First-principles data

rock-salt barium monotelluride [Fm-3m, No. 225] by DFT-PBEsol -> cell volume per atom 41.8 Å³ per atom; vs experiment: volume = 42.62 Å³/atom (diffraction)
cooperite (platinous sulfide) by DFT-PBEsol -> cell volume per atom 18.3 Å³ per atom; vs experiment: volume = 18.36 Å³/atom (diffraction)
alpha-rhombohedral elemental boron, (0001) plane strained biaxially by -3% by r2SCAN+rVV10 -> cell volume per atom 6.8 Å³ per atom; vs experiment: unstrained B (R-3m): volume = 7.32 Å³/atom (diffraction)
AlB2-type VB2 [P6/mmm], +1.5% uniaxial strain along [11-20] by DFT-r2SCAN -> cell volume per atom 7.8 Å³ per atom; vs experiment: unstrained VB2 (P6/mmm): volume = 7.93 Å³/atom (295 K, diffraction)
alpha-magnesium dihydride [P42/mnm, No. 136], P = 5 GPa by LAK -> cell volume per atom 9.3 Å³ per atom; vs experiment: MgH2 (P42/mnm) at ambient pressure: volume = 10.27 Å³/atom (diffraction)
ordered TlBiTe1.5Se0.5 [Cm, No. 8] by PET-OMAD-S (machine-learned potential) -> cell volume per atom 32.3 Å³ per atom
TaTiC2 [R-3m, No. 166] by DFT (LDA) -> cell volume per atom 10.2 Å³ per atom
rock-salt strontium monoxide [Fm-3m, No. 225] by PET-OMAD-S+D3(BJ) (machine-learned potential) -> cell volume per atom 16.3 Å³ per atom; vs experiment: volume = 17.19 Å³/atom (298 K, diffraction)
Pd [Fm-3m], at 6 GPa by GFN1-xTB (tight binding) -> cell volume per atom 15.3 Å³ per atom; vs experiment: Pd (Fm-3m) at ambient pressure: volume = 14.75 Å³/atom (diffraction)
γ-CuTi-type ZrAg by DFT-PBE -> cell volume per atom 20.3 Å³ per atom; vs experiment: volume = 19.85 Å³/atom (diffraction)
yttrium thiophosphate [I-4, No. 82] by DFT-r2SCAN -> cell volume per atom 24.0 Å³ per atom; vs experiment: YPS4 (I41/acd): volume = 22.47 Å³/atom (diffraction)
AuCu3-type ScGa3 by rSCAN -> cell volume per atom 16.9 Å³ per atom; vs experiment: volume = 17.17 Å³/atom (diffraction)
SiGe [P-6m2], -1.2% biaxial strain in the (10-10) plane by DFT-PBEsol -> cell volume per atom 20.8 Å³ per atom
cubic boron monophosphide, +2.4% [111] uniaxial strain by DFT-PBE -> cell volume per atom 12.0 Å³ per atom; vs experiment: unstrained BP (F-43m): volume = 11.77 Å³/atom (diffraction)
shandite Rh3Sn2S2 [R-3m, No. 166] by SevenNet-l3i5 (machine-learned potential) -> cell volume per atom 18.2 Å³ per atom
B3N2As [I-4m2, No. 119], (001) plane strained biaxially by -0.8% by GFN1-xTB (tight binding) -> cell volume per atom 8.2 Å³ per atom
InAl3As4 [P-43m] by DFT-PBEsol -> cell volume per atom 24.1 Å³ per atom
CaMgS2 [P4/mmm, No. 123] by DFT-r2SCAN -> cell volume per atom 20.6 Å³ per atom
SrPbTe2 [P4/mmm, No. 123] by PET-OMAD-S (machine-learned potential) -> cell volume per atom 34.9 Å³ per atom
TiSiC2 [R3m, No. 160], (0001) plane strained biaxially by +2% by DFT-r2SCAN -> cell volume per atom 12.1 Å³ per atom
Zr2VB6 [R-3m] by DFT-PBEsol -> cell volume per atom 9.4 Å³ per atom
rock-salt strontium monoselenide [Fm-3m, No. 225] by LAK -> cell volume per atom 31.6 Å³ per atom; vs experiment: volume = 30.23 Å³/atom (diffraction)
Ru2MoNi [P-6m2, No. 187] by SCAN -> cell volume per atom 13.2 Å³ per atom
K2Te [Fm-3m] by revTPSS -> cell volume per atom 46.7 Å³ per atom; vs experiment: volume = 46.50 Å³/atom (diffraction)
RbTlO2 [R-3m, No. 166] by DFT (LDA) -> cell volume per atom 15.9 Å³ per atom
TiW2 [P-3m1, No. 164] by PET-OMat-S (machine-learned potential) -> cell volume per atom 16.1 Å³ per atom
Zr2RuN [P63/mmc, No. 194] by PET-MAD-S 1.6 (machine-learned potential) -> cell volume per atom 15.2 Å³ per atom
LiCuGa2Te4 [I-4, No. 82] by DFT-PBEsol -> cell volume per atom 27.9 Å³ per atom
MgGeN2 [R3m] by PET-MAD-S 1.6 (machine-learned potential) -> cell volume per atom 11.9 Å³ per atom
fluorite-type nickel disilicide by DFT-PBE -> cell volume per atom 13.5 Å³ per atom; vs experiment: volume = 13.17 Å³/atom (diffraction)
hcp elemental cadmium, -0.8% [0001] uniaxial strain by DFT-PBEsol -> cell volume per atom 21.0 Å³ per atom; vs experiment: unstrained Cd (P63/mmc): volume = 21.59 Å³/atom (diffraction)
AuIn2Sn [P-6m2] by vdW-DF-cx -> cell volume per atom 23.9 Å³ per atom